In the lab, MgF2 (P42/mnm) at ambient pressure shows a volume of 10.73 Å³/atom (diffraction). Calculations on fluorite-type MgF2 (at a pressure of 8 GPa) with PBE+D4 yield a volume of 9.8 Å³ per atom.
Calculations on AlYO3 (Pm-3m, no. 221) (lattice fixed to that of LaAlO3) with HSEsol yield a computed smallest direct gap of 4.824 eV.
Calculations on W3MoO12 (P4mm) with DFT (PBEsol) yield a formation energy of -2.15 eV per atom.
With WC, we obtain for simple cubic Bi (Pm-3m) a density of states within about 0.2 eV of the Fermi level of 0.592 states/eV per atom and a mean Fermi velocity of 15.85 10⁵ m/s.
With DFT (PBEsol), we obtain for NbCrN2 (P4/mmm, no. 123) (+0.8% uniaxial strain parallel to [001]) a density of states within about 0.2 eV of the Fermi level of 0.456 states/eV per atom, a mean Fermi velocity of 5.989 10⁵ m/s, a spin polarisation near the Fermi level of 4.29 %, a largest spin moment on one atom of 2.137 μB, an energy relative to the unstrained cell of 1.268 meV/atom and a uniaxial stress, positive in tension of 5.068 GPa.
Calculations on Pb2AsTaO6 (Amm2, no. 38) with DFT (PBEsol) yield a computed smallest direct gap of 1.371 eV.
Calculations on lonsdaleite (C) (P63/mmc) (-1% biaxial strain in the (0001) plane) with LCBOP (force field) yield an energy relative to the unstrained cell of 4.628 meV/atom and a mean in-plane stress, positive in tension of -13.53 GPa.
Experiment gives unstrained Bi0.5Y0.5VO4 (alloy, I41/amd) a band gap of 2.7 eV (diffuse reflectance onset). With hybrid DFT (HSE06), we obtain for YBiV2O8 (I-4m2) (+3% biaxial strain in the (110) plane) a computed band gap of 3.97 eV.
Calculations on CdNiCl4 (C2/m) (+2.4% uniaxial strain along [010]) with rVV10 yield a lowest optical phonon at the zone centre (negative if imaginary) of 73.16 cm⁻¹.
Calculations on TaW5N6 (Pm) (-0.8% biaxial strain in the (001) plane) with DFT (r2SCAN) yield a volume of 10.3 Å³ per atom.
With DFT (PBEsol), we obtain for HfSnGe2O8 (Cmmm) a lowest optical phonon at the zone centre (negative if imaginary) of 87.85 cm⁻¹, a mean electronic relative permittivity of 4.614 and a long-wavelength refractive index (mean over directions) of 2.148.
With SCAN, we obtain for VWSi4 (F222) a density of states within about 0.2 eV of the Fermi level of 0.472 states/eV per atom.
With DFT (PBE), we obtain for Sn6SSe2Te3 (C2, no. 5) (lattice fixed to that of Pb6SSe2Te3) a mean distance to the nearest neighbour of 2.918 Å and a mean distance from the Sn site to its 6 nearest neighbours of 3.200 Å.
Experimentally, unstrained Sn4Pt (Ccce) has a volume of 23.39 Å³/atom (diffraction). Calculations on Sn4Pt (Ccce, no. 68) (-2.4% (001) biaxial strain) with DFT (r2SCAN) yield a volume of 23.2 Å³ per atom.
With PET-OMAD-S (machine-learned potential), we obtain for ordered Si2.5Ge0.5C2 (Cm, no. 8) a bulk modulus of 173 GPa.
With DFT (PBEsol), we obtain for AlGaIn2Sb4 (P3m1, no. 156) a lattice constant a of 4.463 Å, a lattice constant c of 14.70 Å, a density of 5.325 g/cm³, a mean distance to the nearest neighbour of 2.715 Å, a shortest distance from Ga to its first shell of neighbours of 2.657 Å and a longest distance from Ga to its first shell of neighbours of 2.706 Å.
With PBE+D3(BJ), we obtain for HgCdCl2Br2 (Pm, no. 6) an energy relative to the P21/m order with 0% unlike pairs of 0.079 meV/atom.
With DFT (PBE), we obtain for AlSc2InN4 (P3m1, no. 156) a lowest optical phonon at the zone centre (negative if imaginary) of 84.33 cm⁻¹.
Calculations on TiZrHfN3 (P-6m2, no. 187) with DFT (PBE) yield a density of states within about 0.4 eV of the Fermi level of 0.304 states/eV per atom.
With DFT (PBE), we obtain for Pt2IrNiSi4 (Pm) a volume of 14.4 Å³ per atom.
Calculations on In3Sc3YN7 (R3m, no. 160) with DFT (PBEsol) yield a computed smallest direct gap of 1.252 eV.
Calculations on Mg2AsCl (P3m1, no. 156) with MACE-MPA-0+D3(BJ) (machine-learned potential) yield a formation energy of -1.09 eV per atom.
With SevenNet-l3i5 (machine-learned potential), we obtain for MgZn3Se4 (P3m1) an elastic constant C44 of 14.72 GPa, a Poisson's ratio (Hill average) of 0.344, a longitudinal speed of sound in a polycrystal of 4.098 km/s, a transverse speed of sound in a polycrystal of 2.001 km/s and an elastic Debye temperature of 230.3 K.
Calculations on a 2D slab of SnTiS4 with DFT (PBE) yield an ionization potential of 6.42 eV.